HfMnSe4 (space group C2/m) | HSE | computed bandgap 0.00 eV
BaBiN3 (space group Pm-3m), in the unit cell of BaBiO3 | r²SCAN | computed bandgap 0.00 eV
Al3N2As (space group Cmc21), +0.75% biaxial strain in the (001) plane | r²SCAN | computed bandgap 2.36 eV
CuBa2Fe2N3 (space group C2/c) | HSE | computed bandgap 1.71 eV
NbPt (space group Pm-3m) | r2SCAN+rVV10 | computed bandgap 0.00 eV; vs measured: NbPt (phase not stated): band gap 0 eV (a metal, no gap)
HfTiO4 (space group P-4m2), in the unit cell of HfSnO4 | MS2 | computed bandgap 2.63 eV; vs measured: HfTiO4 (orthorhombic, Pbcn): optical gap 3.42 eV (film, annealed, indirect allowed transition, XPS Hf:Ti 0.38:0.62, optical absorption)
Sn3O4 (space group P21/c), +0.75% strain applied along the [001] axis | B3LYP | computed bandgap 3.05 eV; vs measured: Sn3O4 (P21/c): band gap 2.61 eV (nanostructure, diffuse reflectance)
Cu6Si (space group R-3m) | HSEsol | computed bandgap 0.00 eV
Hf3NbCN3 (space group Amm2), (001) in-plane biaxial strain of -1.5% | PBEsol+DMFT | computed bandgap 0.00 eV
Ru2Hf2C3 (space group C2/m) | rMS-RPBEl | computed bandgap 0.00 eV
Sr2Zn4Ga3Sn (space group P-4m2), under 4 GPa pressure | TPSS | computed bandgap 0.00 eV
Pb2SrCaSe4 (space group P2/m) | evGW@r2SCAN | computed bandgap 2.36 eV
HfGeO4 (space group C2/m) | evGW0@r2SCAN | computed bandgap 6.14 eV
NiV2S4 (space group C2/m), in the unit cell of NiAl2S4 | PBEsol+DMFT | computed bandgap 0.00 eV
CV2 (space group P-3m1), (11-20) in-plane biaxial strain of -1% | SCAN | computed bandgap 0.00 eV; vs measured: unstrained VC0.5 (alloy, orthorhombic, Pbcn): band gap 0 eV (a metal, no gap)
CsMg2Hg2As3 (space group Pmmm) | B3LYP | computed bandgap 0.91 eV
NaZnF3 (space group R3c) | B3PW91 | computed bandgap 6.37 eV
MgCoSn (space group P4/nmm) | HSE | computed bandgap 0.00 eV
Sr4ZnCdSi4O2S12 (space group P-4), +2% strain applied along the [100] axis | RS-DDH | computed bandgap 4.96 eV
Cd4GeTe5 (space group R-3m) | r²SCAN | computed bandgap 0.00 eV
AlGaNb2O8 (space group Cm), -0.5% strain applied along the [001] axis | GW (G₀W₀@r2SCAN) | computed bandgap 5.50 eV
K3CeAs2S8 (space group P21/c), in the unit cell of K3CeP2S8 | HSEsol | computed bandgap 2.40 eV
Li2MgCdP2 (space group P-4m2) | r²SCAN | computed bandgap 1.79 eV
AlBiTe (space group Cmc21), in the unit cell of AlBiSe | rev-vdW-DF2 | computed bandgap 0.00 eV
Hf2TiSe6 (space group C2/m), +0.5% strain applied along the [010] axis | rev-vdW-DF2 | computed bandgap 0.00 eV
Ag2ZnSnS4 (space group P-42c) | r2SCANh | computed bandgap 1.39 eV
pyrochlore Ca2Ta2O7, (001) in-plane biaxial strain of -2% | HSE | computed bandgap 3.74 eV
monoclinic As2Te3, (100) in-plane biaxial strain of -1.6% | r2SCAN+D3(BJ) | computed bandgap 0.47 eV; vs measured: unstrained As2Te3 (alpha, monoclinic, C2/m): band gap 0.46 eV
Mg2Zn4Se5Te (space group Cm), (100) in-plane biaxial strain of +2% | evGW@r2SCAN | computed bandgap 2.67 eV
RuMnIr6 (space group P4/mmm) | r²SCAN | computed bandgap 0.00 eV
Sn4GeSi3 (space group Amm2) | HSE | computed bandgap 0.55 eV
Lu2ScCuO6 (space group P-1) | HSE | computed bandgap 1.97 eV